Computed values

| crystal | space group | observed | theory | volume [Å³ per atom] |
|---|---|---|---|---|
| trigonal Hf2LiN3 | P-3m1 | - | DFT (PBEsol) | 11.3 |
| orthorhombic Sn6Ni7Zr6 | C222 | - | r2SCAN meta-GGA | 18.3 |
| monoclinic CrAgP2S6 | P2/c | volume 20.25 Å³/atom (293 K, diffraction) | r²SCAN+rVV10 | 20.3 |
| cubic HgNa2Te | Fm-3m | - | r²SCAN+rVV10 | 26.7 |